Computed values

With GGA-PBEsol, we obtain for a neutral missing titanium atom (V_Ti) (next to 4 Mo, 4 Ni and 6 Ti) in tetragonal Ti3MoNi2 (space group No. 123) (pure-element reservoirs, 24-atom supercell) a formation energy of 3.07 eV.
With GGA-PBEsol, we obtain for the (11-20) surface of hexagonal Cr2WMoN4 (space group No. 187) (7.0 Å thick film) (remark: doubtful) a mean distance to the nearest neighbour of 1.974 Å, a distance between the film's outermost nuclei of 5.568 Å and a shortest distance between two atoms of 1.917 Å.
Calculations on selenium at the sulfur position (Se_S) (site 2 of 2) in triclinic Y6As2PS3 (space group No. 2) (1 out of 9) with GGA-PBEsol yield a substitution energy of 0.53 eV.
With r²SCAN, we obtain for yttrium at the indium position (Y_In) in wolframite indium tantalate (1 out of 4) a lattice constant a of 4.909 Å, a lattice constant b of 5.787 Å, a lattice constant c of 5.191 Å, a mean distance from the doped site to its 6 nearest neighbours of 2.254 Å and a change in volume per atom of 1.571 %.
Calculations on WMo3P6Sb2 (space group Cm) with r²SCAN yield a density of 7.592 g/cm³, a mean distance to the nearest neighbour of 2.382 Å, a lattice constant a of 11.73 Å, a lattice constant b of 3.222 Å, a lattice constant c of 10.44 Å and a β of the conventional cell of 91.96 °.
Calculations on a neutral missing magnesium atom (V_Mg) (12-fold site) in tetragonal Mg8LaZn4 (space group No. 139) (52 atoms per supercell) with r2SCAN+SOC yield a density of states within about 0.4 eV of the Fermi level of 0.383 states/eV per atom.
Calculations on the (100) surface of orthorhombic lithium thioindate (LiInS2) (space group No. 33) (6.9 Å thick film) with r²SCAN yield an electron affinity of 3.96 eV.
Calculations on the (110) surface of half-Heusler NiMnSb (space group F-43m) (6.2 Å film) with GGA-PBEsol yield a net magnetic moment of 1.33 μB per atom.
With HSE06, we obtain for rhenium at the niobium position (Re_Nb) in scheelite yttrium niobate (1 out of 8) (remark: doubtful) a calculated widest gap near the Fermi level of 2.506 eV. When undoped YNbO4 (C2/c) is measured, the band gap is 4.1 eV (powder, absorption edge and luminescence excitation).
With r²SCAN, we obtain for the (110) surface of tetragonal RhCo2Ni2Al5 (space group No. 123) (6.1 Å thick film) (remark: doubtful) a spin polarisation near the Fermi level of 11.34 %.
With r²SCAN, we obtain for the (100) surface of TaRh2Ni (space group I4/mmm) (3.9 Å film) a mean distance to the nearest neighbour of 2.523 Å, a distance between the film's outermost nuclei of 2.120 Å and a shortest distance between two atoms of 2.477 Å.
With GGA-PBEsol, we obtain for Ca6AuAg (space group I4/mmm) a bulk modulus of 27 GPa.
Calculations on a neutral Ge-on-Bi antisite in La6GeBi2Te3 (space group C2/m) (36-atom cell) with HSE06 yield a density of states within about 0.4 eV of the Fermi level of 0.295 states/eV per atom.
Calculations on tetragonal TiRu4Al3 (space group No. 139) with GGA-PBEsol yield a density of states within about 0.4 eV of the Fermi level of 0.678 states/eV per atom.
Calculations on LaNiRuGe2 (space group I-4m2) with SOGGA (remark: doubtful: it includes the strain energy of another functional's geometry) yield a formation energy of -0.67 eV per atom.
With r²SCAN, we obtain for a neutral platinum-on-hafnium antisite (Pt_Hf) in tetragonal HfPt5Al (space group No. 123) (28 atoms per supercell) a density of states within about 0.4 eV of the Fermi level of 0.514 states/eV per atom.
With MACE-MPA-0 (machine-learned potential), we obtain for rhombohedral RuIrNi2Al4 (space group No. 166) a lowest optical phonon at the zone centre (negative if imaginary) of 95.87 cm⁻¹.
Calculations on the (010) surface of Cd5Se3Te2 (space group R3m) (6.6 Å film) with GGA-PBEsol yield a surface energy of 0.31 J/m².
With r²SCAN, we obtain for molybdenum at the titanium position (Mo_Ti) (site 3 of 4) in monoclinic Ti4Nb3VN8 (space group No. 8) (1 out of 12) a lattice constant a of 10.02 Å, a lattice constant b of 3.025 Å, a lattice constant c of 10.64 Å, a mean distance from the doped site to its 6 nearest neighbours of 2.201 Å and a change in volume per atom of 0.292 %.
Calculations on a neutral missing yttrium atom (V_Y) in hexagonal YCo3Cu2 (space group No. 191) (36 atoms per supercell) with r²SCAN yield a density of states within about 0.4 eV of the Fermi level of 0.645 states/eV per atom, a spin polarisation near the Fermi level of -42.66 %, a net spin moment of the cell of 27.36 μB and a largest spin moment on one atom of 1.806 μB.
Calculations on tetragonal Mn4Ir2Co4NiPdGa4 (space group No. 121) with r²SCAN yield a density of states within about 0.4 eV of the Fermi level of 0.424 states/eV per atom, a spin polarisation near the Fermi level of 19.03 %, a largest spin moment on one atom of 3.501 μB and an energy of mixing from Mn2IrCo2NiGa2 and Mn2IrCo2PdGa2 in the P-4m2 structure of -0.101 meV/atom.
Calculations on the (10-11) surface of trigonal Hf10Ga6C (space group No. 162) (8.7 Å thick film) with r²SCAN yield a surface energy of 2.07 J/m².
With GGA-PBEsol, we obtain for monoclinic TaAg2Pt2 (space group No. 8) a bulk modulus of 208 GPa.
With GGA-PBEsol, we obtain for rhombohedral Y4PdAg2Ga (space group No. 166) a lowest optical phonon at the zone centre (negative if imaginary) of 54.13 cm⁻¹.